First-principles data

Compound  Symmetry  System  Method  Volume per atom [Å^3/atom]  measured
ZrPtZn  Cmcm  -  SevenNet-l3i5 (machine-learned potential)  18  -
ZrMoSe3Te  #156  under biaxial strain of -1% in the (0001) plane  rVV10  24  -
AuGeAs2  #12  20 GPa  PBEsol  16  -
Ag5Sn  #189  under biaxial strain of +2% in the (0001) plane  PET-OMat-S (machine-learned potential)  19  -
LuGeS  #129  -  MACE-MPA-0 (machine-learned potential)  19  -
SiGe  P63mc  -  PBEsol  21  -
SrInAlTe4  P4/nbm  -  r2SCANh+SOC  36  -
Ni5Pd  #155  -  HSE06  12  -
CoSnSi  #11  -  PBEsol  15  -
gamma-Si3N4  Fd-3m  -  MACE-MPA-0 (machine-learned potential)  9  Si3N4 (P63/m): volume 10.42 Å³/atom (diffraction)
Ni2Ag5  #12  -  HSE06  16  -
Sc2TeS  #160  under biaxial strain of +2% in the (11-20) plane  BEEF-vdW  22  -
CsRbP2F8  C2  -  LDA  18  -
scandium oxyorthosilicate (Sc2SiO5)  #36  -  MACE-MPA-0 (machine-learned potential)  12  -
Zr2RuZn2  #139  -  r2SCAN  17  -
GaAlB3N5  #160  under biaxial strain of +1.5% in the (0001) plane  LDA  8  -
NbCrCo  #74  -  PBEsol  13  -
powellite (calcium molybdate)  -  +1% uniaxial deformation along [001]  PBEsol  13  unstrained CaMoO4 (I41/a): volume 12.99 Å³/atom (298 K, diffraction)
Pt2IBr3  #1  under biaxial strain of -2% in the (001) plane  PET-MAD-S 1.6 (machine-learned potential)  30  -
Sr2CP2BrI  #8  -  PBEsol  30  -
Tl2AsF5  #107  -  PBEsol  19  -
LaSc3N4  #187  -  MS2  16  -
In4Al2AsSb5  #156  under biaxial strain of +1% in the (0001) plane  TM  32  -
VRe  #221  -  mBEEF  14  -
PbPtWO6  P312  -  PET-OMAD-S (machine-learned potential)  14  -
KSc2FeO6  #148  -  r2SCAN  13  -
MgCd4Te5  I-4m2  -2% biaxial strain in the (001) plane  AM05  35  -
Pb6CdSe7  #139  -  r2SCAN+rVV10  28  -
Na2YInO4  #10  -  r2SCAN  13  -
AgSbS  C2/m  -  SCAN+rVV10  24  -
CdIn4P4Se  #160  -  LDA  25  -
MgIr2Ga  P4/mmm  -  r2SCAN  14  -